Simulation summary

- Zn2Cd2S3Se [R3m]: GGA-PBEsol calculated minimum vertical band gap 1.080 eV
- In2Zn2O5(11-20) [R3m], 3.4 Å thick film: N12 calculated minimum vertical band gap 1.260 eV
- SnAg2BeS4(100) [I-42m], 10.5 Å thick film: HISS calculated minimum vertical band gap 2.058 eV
- cadmium sulphide(11-20) [R3m], 6.2 Å thick film: HSE calculated minimum vertical band gap 2.839 eV; vs experimental value: bulk CdS (hexagonal, P63mc): band gap 2.53 eV
- NaHgPS4 [I-4], (100) surface, 9.5 Å film: GGA-PBEsol (remark: doubtful: the cells may differ in a second way, such as a distortion that only some of them made, so their differences needn't come from the stated change) calculated minimum vertical band gap 2.441 eV
- BaHOCl [Pnma], (010) surface, 9.5 Å film: HSE calculated minimum vertical band gap 5.778 eV
- AgBa2SbO6(100) [I4/m], 11.2 Å thick film: HSE calculated minimum vertical band gap 1.597 eV
- RaAg2SiSe4 [I222], (001) surface, 12.5 Å film: GGA-PBEsol calculated minimum vertical band gap 0.885 eV
- In4Se3S [Pm], 2D form, layer count 1: GW (G0W0@r2SCAN) calculated minimum vertical band gap 3.300 eV
- silver gallium telluride(010) [P21/c], 8.2 Å thick film: GGA-PBEsol calculated minimum vertical band gap 1.108 eV; vs experimental value: bulk AgGaTe2 (I-42d): band gap 1.15 eV
- Ca2Nb2O7 [C2/m], (110) surface, 10.9 Å film: sX-LDA calculated minimum vertical band gap 5.420 eV
- Zn3Sr2As2O2(100) [I4/mmm], 4.1 Å thick film: HSE calculated minimum vertical band gap 1.246 eV